First-principles data

[r2SCAN+rVV10] PbSnSi2Se6 [P312]: calculated lowest direct band-gap energy E_dir = 0.927 eV
[LDA] Ga2In2Se3Te [Cm], (100)-plane biaxial strain: +1% (remark: doubtful: the gap is so narrow that the bands may be crossed or inverted): calculated lowest direct band-gap energy E_dir = 0.148 eV
[DD-r2SCANH] cadmium metatantalate [C2/m]: calculated lowest direct band-gap energy E_dir = 6.425 eV
[LDA] h-boron nitride [P6_3/mmc], shear strain of +2.4% between the [11-20] and [0001] directions: calculated lowest direct band-gap energy E_dir = 4.405 eV [experimental value: BN (hexagonal (h-BN), P63/mmc): smallest direct gap = 6.45 eV (film, doped, 300 K, photocurrent excitation spectroscopy)]
[WC] scandium aluminum nitride ScAl2N3 [P-6m2]: calculated lowest direct band-gap energy E_dir = 2.598 eV
[PBEsol] Ba2SeH2 [I4/mmm], (100)-plane biaxial strain: -0.5%: calculated lowest direct band-gap energy E_dir = 2.026 eV
[HSE06] pyrite-type zinc dioxide, -4.5% biaxial strain in (001), no Poisson relaxation: calculated lowest direct band-gap energy E_dir = 4.725 eV
[GW (G₀W₀@r2SCAN)] Mo3WSSe7 [P3m1], pressure: 6 GPa: calculated lowest direct band-gap energy E_dir = 1.495 eV
[LDA] InGaAl3N5 [R3m]: calculated lowest direct band-gap energy E_dir = 1.207 eV
[HLE17] Ga2AgAsSe2 [I-4m2]: calculated lowest direct band-gap energy E_dir = 0.535 eV
[PBE0] hafnium tin oxide HfSn3O8 [Pmmm]: calculated lowest direct band-gap energy E_dir = 4.153 eV
[HISS] HgCuAgGeSe4 [I-4], +1% biaxial strain in (100), no Poisson relaxation: calculated lowest direct band-gap energy E_dir = 0.886 eV, energy difference ΔE with respect to the unstrained lattice = 1.936 meV atom⁻¹, half-trace of the in-plane stress tensor (compression negative) = 1.221 GPa
[WC] barium aluminum tantalate [Fm-3m], pressure: 2 GPa: calculated lowest direct band-gap energy E_dir = 3.657 eV
[HSE06] AlZnAsS [R3m], constrained to the ZnAlPS lattice: calculated lowest direct band-gap energy E_dir = 2.463 eV
[HSE06] RuAsTe [P2_1/c]: calculated lowest direct band-gap energy E_dir = 1.908 eV
[PBEsol] lutetium aluminum nitride Lu4Al3N7 [R3m] (remark: doubtful: the gap is so narrow that the bands may be crossed or inverted): calculated lowest direct band-gap energy E_dir = 0.838 eV
[HSE06] copper indium gallium sulfide Cu2InGaS4 [I-42m]: calculated lowest direct band-gap energy E_dir = 1.430 eV
[DD-r2SCANH] GaAl2BAs4 [Pm]: calculated lowest direct band-gap energy E_dir = 1.627 eV
[HSE06] akimotoite (magnesium metasilicate) [R-3], +4.5% uniaxial deformation along [0001], cell otherwise fixed: calculated lowest direct band-gap energy E_dir = 7.646 eV [experimental value: unstrained MgSiO3 (enstatite, Pbca): band gap = 8.8 eV (300 K, normal-incidence specular reflectance)]
[HSE06] SnCdCu2SeTe3 [Cm], -3% uniaxial deformation along [010] (remark: doubtful): calculated lowest direct band-gap energy E_dir = 0.645 eV
[r2SCANh] Ca2Sr6N4Se [R3m], (0001)-plane biaxial strain: +1.6%: calculated lowest direct band-gap energy E_dir = 0.957 eV
[HISS+SOC] indium aluminum phosphide In3AlP4 [I-42m], (100)-plane biaxial strain: -2.4%: calculated lowest direct band-gap energy E_dir = 2.447 eV [experimental value: In3AlP4 (alloy, P63mc): band gap = 2.05 eV (nanostructure, 300 K, cathodoluminescence)]
[GW (G₀W₀@PBEsol)] indium gallium nitride InGaN2 [P3m1], -2% uniaxial deformation along [0001]: calculated lowest direct band-gap energy E_dir = 1.206 eV [experimental value: In0.5Ga0.5N (alloy, wurtzite, P63mc): band gap = 1.75 eV (film, 295 K, optical absorption)]
[AM05] orthorhombic BaSi2 [Pnma], +1.5% uniaxial strain along [001], other dimensions held: calculated lowest direct band-gap energy E_dir = 0.975 eV [experimental value: BaSi2 (Pnma): smallest direct gap = 1.39 eV (film, 500 nm, 295 K, direct absorption edge from photocurrent spectrum)]